Computed values

DFT-PBEsol run on CdZn5S4Se2 [P3m1] (remark: doubtful) finished: static dielectric constant = 9.8
DFT-r2SCAN run on LiCaCoH6 [F-43m, #216], -1% (110) biaxial strain finished: static dielectric constant = 11.7
DFT-PBEsol run on ordered Mg0.2Zn0.8S0.8Te0.2 [P1, #1] finished: static dielectric constant = 9.3
DFT-r2SCAN run on SrCa5Sb3At3 [Cm], at 6 GPa finished: static dielectric constant = 10.7
DFT (LDA) run on ordered Mg0.5Cd0.5O [R3m, #160], 8 GPa (remark: doubtful) finished: static dielectric constant = 7.8
DFT-PBEsol run on perovskite lanthanum indate finished: static dielectric constant = 26.1; vs measured: static permittivity 23.7 (orthorhombic perovskite, single crystal)
DFT-r2SCAN run on Cd4O3S [I-42m, #121], 12 GPa (remark: doubtful) finished: static dielectric constant = 14.8
DFT-PBEsol run on Ca4AsSeSCl [I-4m2, #119], -0.5% uniaxial deformation along [100] (remark: doubtful) finished: static dielectric constant = 13.1
DFT-PBEsol run on K2WO2F4 [C2/m] (remark: doubtful: two programs disagree under PBEsol) finished: static dielectric constant = 12.4
DFT-PBEsol run on Mg2BN2Cl [C2/c, #15] finished: static dielectric constant = 8.8
DFT-PBEsol run on ZnIn2SnO6 [R-3, #148] (remark: doubtful) finished: static dielectric constant = 14.0
DFT-r2SCAN run on hexagonal lithium peroxide, shear strain of +3% between the [0001] and [11-20] directions finished: static dielectric constant = 8.7
DFT-r2SCAN run on CsAlSe2 [C2/c] finished: static dielectric constant = 7.2
DFT-r2SCAN run on Ca2La2O2S3 [C2/m, #12] finished: static dielectric constant = 12.7
r²SCAN+D3(BJ)-ATM run on Bi2Si2O7 [C2/m, #12], 12 GPa finished: static dielectric constant = 15.9
DFT-r2SCAN run on Mg2SnO4 [C2/m] finished: static dielectric constant = 8.0; vs measured: Mg2SnO4 (alloy, Fd-3m): static permittivity 7.6 (microwave cavity)